Simulation summary

orthorhombic Sr2CdAsSb (Cmc2_1), +1% biaxial strain in the (010) plane by PET-OMat-S (machine-learned potential) → volume 33 Å^3/atom
tetragonal Nb10MnRe (I4/mmm) by MACE-MPA-0 (machine-learned potential) → volume 17 Å^3/atom
trigonal NbWSSe3 (P3m1), +1.6% biaxial strain in the (0001) plane by BEEF-vdW → volume 23 Å^3/atom
tetragonal BeHgPb2As4 (I-42m) by HSE06 → volume 26 Å^3/atom
GeIrF6 (R-3) by PBEsol (remark: doubtful) → volume 14 Å^3/atom
NaSc2BiO6 (R3) by r²SCAN → volume 13 Å^3/atom
rhombohedral Sc4S (R-3m) by LDA → volume 21 Å^3/atom
trigonal Pd2AuSn2 (P3m1), at 3 GPa by HSE06 → volume 19 Å^3/atom
rhombohedral LiLu2NbO6 (R3) by MACE-MPA-0 (machine-learned potential) → volume 13 Å^3/atom
TiNbVBi (I4/mmm), +0.5% biaxial strain in the (100) plane by PET-OMAD-S (machine-learned potential) → volume 18 Å^3/atom
trigonal Cd3Se2Te (P3m1) by r²SCAN+SOC → volume 31 Å^3/atom
cubic CsCdCl3 (Pm-3m) by LDA → volume 27 Å^3/atom [experimental value: volume = 28.12 Å³/atom (diffraction)]
trigonal SrV2PdS8 (P-3) by r²SCAN → volume 22 Å^3/atom
trigonal HgCd5S3Se3 (P3m1) by WC → volume 27 Å^3/atom
orthorhombic PtRh3 (Cmmm) by LDA → volume 14 Å^3/atom
rhombohedral Ga5PAsSb3 (R3m), -0.8% biaxial strain in the (10-10) plane by HSE06 → volume 26 Å^3/atom